Computed values

Calculations on Sr4La4Al6HfWO24 in C2/m with HSE yield a scattering efficiency of the strongest Raman line above 50 cm⁻¹ in HSE06 of 94.4 10⁻⁹ per cm and steradian, a scattering efficiency of all the Raman lines above 50 cm⁻¹, longitudinal ones aside, in HSE06 of 392.8 10⁻⁹ per cm and steradian, a share of the strongest Raman line in the spectrum's area, in HSE06 of 24 % and a highest vibration at Γ, without the longitudinal shift, in HSE06 of 935 cm⁻¹.

With HSE, we obtain for Zn2SiF6 in Pa-3 a scattering efficiency of the strongest Raman line above 50 cm⁻¹ in HSE06 of 59.8 10⁻⁹ per cm and steradian, a scattering efficiency of all the Raman lines above 50 cm⁻¹, longitudinal ones aside, in HSE06 of 186.6 10⁻⁹ per cm and steradian, a share of the strongest Raman line in the spectrum's area, in HSE06 of 32 % and a highest vibration at Γ, without the longitudinal shift, in HSE06 of 742 cm⁻¹.

Calculations on monocalcium aluminate in P21/m with HSE yield a scattering efficiency of the strongest Raman line above 50 cm⁻¹ in HSE06 of 7.3 10⁻⁹ per cm and steradian, a scattering efficiency of all the Raman lines above 50 cm⁻¹, longitudinal ones aside, in HSE06 of 48.0 10⁻⁹ per cm and steradian, a share of the strongest Raman line in the spectrum's area, in HSE06 of 15 % and a highest vibration at Γ, without the longitudinal shift, in HSE06 of 751 cm⁻¹.

With HSE, we obtain for Zn2In2RhVO9 in Cmcm a scattering efficiency of the strongest Raman line above 50 cm⁻¹ in HSE06 of 375.5 10⁻⁹ per cm and steradian, a scattering efficiency of all the Raman lines above 50 cm⁻¹, longitudinal ones aside, in HSE06 of 1335.0 10⁻⁹ per cm and steradian, a share of the strongest Raman line in the spectrum's area, in HSE06 of 28 % and a highest vibration at Γ, without the longitudinal shift, in HSE06 of 892 cm⁻¹.

With HSE, we obtain for wurtzite BAs in P63mc a scattering efficiency of the strongest Raman line above 50 cm⁻¹ in HSE06 of 1104.9 10⁻⁹ per cm and steradian, a scattering efficiency of all the Raman lines above 50 cm⁻¹, longitudinal ones aside, in HSE06 of 2259.0 10⁻⁹ per cm and steradian, a share of the strongest Raman line in the spectrum's area, in HSE06 of 49 % and a highest vibration at Γ, without the longitudinal shift, in HSE06 of 723 cm⁻¹. When BAs (zinc blende, F-43m) is measured, the highest zone-centre phonon is 698 cm⁻¹ (single crystal, 294 K, Raman spectroscopy).